LiCd2BrCl4 (Cm)
functional: TASK
calculated E_gap: 4.9 eV

Sm2O2Se (P-3m1)
functional: HSE06
remark: 4f levels left out
calculated E_gap: 3.1 eV

Li6CaMg2O6 (R-3)
functional: HSE06
calculated E_gap: 6.5 eV

CaTiN2 (P63/mmc)
functional: HSE06
calculated E_gap: 1.1 eV

TlVO2(SeO3) (Pna21)
functional: HSE06
calculated E_gap: 3.5 eV

Li4WO5 (I4)
functional: HSE06
calculated E_gap: 5.0 eV
lab value: Li4WO5 (P-1): band gap = 4.12 eV (powder, UV-Vis diffuse reflectance)

NbSbS2 (R-3m)
functional: LDA
calculated E_gap: 0.0 eV

BiPtBr (P4/nmm)
functional: r²SCAN+rVV10
calculated E_gap: 0.0 eV

KVO2(OH)2 (Fdd2)
functional: GW (G0W0 from r²SCAN)
calculated E_gap: 7.0 eV

Na3AlP2 (Ibam)
functional: DD-RSH-CAM
calculated E_gap: 2.7 eV

NaTaSeF4 (Pm)
functional: r²SCAN+rVV10
calculated E_gap: 1.6 eV

Sr3SnS4 (Pm-3m)
functional: HSE06
calculated E_gap: 0.9 eV

MoSeS (P-6m2)
functional: HSE06
calculated E_gap: 1.0 eV
lab value: MoSeS (P3m1): optical gap = 1.78 eV (film, 1 layer, 0 K, photoluminescence of the neutral exciton)

P-Cu2WS4
functional: HSE06
calculated E_gap: 2.2 eV
lab value: Cu2WS4 (I-42m): band gap = 2.1 eV (powder, diffuse reflectance)

zircon-type LuAsO4
functional: HSE06
calculated E_gap: 6.0 eV

NaZnP (P4/nmm)
functional: DD-RSH-CAM with spin-orbit coupling
calculated E_gap: 2.1 eV